DFT results

| Crystal | Space group | Case | experiment | Functional | Remark | Result |
|---|---|---|---|---|---|---|
| WS2 | P63/mmc | at 1 GPa | WS2 (P63/mmc) at ambient pressure: band gap = 1.4 eV (indirect, bulk) | DFT-r2SCAN | - | computed bandgap energy 0.92 eV |
| zinc-blende ZnS | F-43m | - | band gap = 3.84 eV (β, zincblende) | DFT-PBE | - | computed bandgap energy 2.01 eV |
| Sn3SiO8 | P2/m | - | - | DFT-PBE | - | ⟨dNN⟩ (Si site, 6-fold coordination) 1.880 Å |
| Mn3FeP8 | P2/m | - | - | DFT-PBE | - | average volume per atom 13.2 Å³ per atom |
| Ti3C2Si | P63/mmc | +1.5% biaxial strain in the (0001) plane | unstrained Ti3C2Si (P63/mmc): volume = 11.89 Å³/atom (diffraction) | DFT-PBE | - | average volume per atom 12.4 Å³ per atom |
| SiO2 | I41/amd | - | - | DFT-PBE | - | E − E(P41212) 181.8 meV/atom |
| Al3AsSe3 | R3m | - | - | DFT-PBEsol | - | average volume per atom 21.8 Å³ per atom |
| rock-salt NiO | - | - | bulk modulus = 199 GPa (halite, static compression) | DFT-PBE | not the ground state | bulk elastic modulus 183 GPa |